Calculated properties

When β-Nb2C is calculated with PBEsol, the average volume per atom is 13.7 Å³ per atom.

When Co2TaMg (space group P4/mmm) is calculated with r2SCAN+rVV10, the magnetic moment is 0.32 μ_B/atom.

When Al3Ti6CN2 (space group C2/m) is calculated with HSE12s, the softest optical mode frequency at q = 0 (negative if unstable) is 195.2 cm-1.

When Pt2RhGe2 (space group P-3m1) is calculated with r2SCAN+SOC, the density of states N(E) averaged over approximately E_F ± 0.2 eV is 0.525 states/eV per atom.

We ran MACE-MPA-0 (machine-learned potential) on Ni2RhSc3 (space group P4/mmm) and found that its c44 is 41.40 GPa, its ν (Hill average) is 0.321, its longitudinal acoustic velocity (polycrystalline average) is 5.422 km s⁻¹, its transverse acoustic velocity v_T in polycrystalline form is 2.784 km s⁻¹ and its Debye temperature (elastic) is 366.3 K.

We ran r2SCAN on Co2CaSi2 (space group I4/mmm) (-2.4% biaxial strain in the (001) plane) and found that its softest optical mode frequency at q = 0 (negative if unstable) is 223.4 cm-1.

We ran PET-OMat-S (machine-learned potential) on ErCoZn (space group Imma) and found that its softest optical mode frequency at q = 0 (negative if unstable) is 50.51 cm-1.

We ran r2SCAN on Ag4Mg2EuSr5 (space group I4/mmm) and found that its average volume per atom is 31.5 Å³ per atom.

When Ni2V3 (space group I4/mmm) (-1% uniaxial strain along [001]) is calculated with r2SCAN (remark: without LO-TO splitting), the highest-frequency Γ mode without LO–TO splitting is 323 cm-1.

When AlCa (space group Cmcm) is calculated with PET-MAD-S 1.6 (machine-learned potential), the formation energy from the elements is -0.25 eV per atom.

When Ca4AuCu (space group I422) is calculated with HSE06, the average volume per atom is 30.1 Å³ per atom.

When cubic BAs (space group F-43m) (+3.6% shear strain between [110] and [001]) is calculated with PBEsol, the strain energy E_s is 8.203 meV atom⁻¹ and the shear stress is 5.353 GPa.

We ran MEAM (force field) on 4H-SiC (+0.8% uniaxial strain along [11-20]) and found that its strain energy E_s is 0.748 meV atom⁻¹ and its applied uniaxial stress (σ > 0 for tension) is 2.870 GPa.

We ran r2SCAN on wurtzite AlSb (space group P63mc) (remark: without LO-TO splitting) and found that its highest-frequency Γ mode without LO–TO splitting is 325 cm-1. Experiment gives AlSb (F-43m) a highest zone-centre phonon of 319 cm⁻¹ (infrared reststrahlen reflectivity).

We ran r2SCAN on ordered Mg0.25Cd0.75O (space group P-43m) and found that its average volume per atom is 15.2 Å³ per atom.

When V2CdCaO7 (space group C2) is calculated with PET-OMAD-S (machine-learned potential), the average volume per atom is 14.3 Å³ per atom.

When Ga2TiMg (space group P4/mmm) is calculated with PBEsol, the resistivity ρ at 300 K is 10.3 μΩ cm.

We ran TM on Mo2TiTaSi4 (space group Pm) and found that its density of states N(E) averaged over approximately E_F ± 0.2 eV is 0.483 states/eV per atom.

When SnAlV3Nb3 (space group R3) is calculated with r2SCAN+rVV10, the formation energy from the elements is -0.14 eV per atom.

When CsTl2NbSe4 (space group I-42m) is calculated with TPSS, the formation energy from the elements is -0.79 eV per atom.

We ran PBEsol on Cd3Hg3S5Se (space group P3m1) and found that its c44 is 13.73 GPa, its ν (Hill average) is 0.376, its longitudinal acoustic velocity (polycrystalline average) is 3.538 km s⁻¹, its transverse acoustic velocity v_T in polycrystalline form is 1.577 km s⁻¹ and its Debye temperature (elastic) is 179.8 K.

We ran LDA on TaCrIr10 (space group C2/m) (remark: doubtful: it includes the strain energy of another functional's geometry) and found that its formation energy from the elements is -0.25 eV per atom.

We ran MACE-MPA-0 (machine-learned potential) on Ga2InBAs4 (space group Pmm2) and found that its modulus of rigidity (Hill average) is 29.90 GPa, its Young's modulus (Voigt–Reuss–Hill average) is 78.13 GPa, its ν (Hill average) is 0.306, its hardness (Vickers, empirical estimate) is 4.515 GPa, its longitudinal acoustic velocity (polycrystalline average) is 4.536 km s⁻¹ and its transverse acoustic velocity v_T in polycrystalline form is 2.396 km s⁻¹.

We ran PET-OMAD-S (machine-learned potential) on HgCd3S2Te2 (space group R3m) and found that its c44 is 12.98 GPa, its ν (Hill average) is 0.359, its longitudinal acoustic velocity (polycrystalline average) is 3.350 km s⁻¹, its transverse acoustic velocity v_T in polycrystalline form is 1.572 km s⁻¹ and its Debye temperature (elastic) is 170.9 K.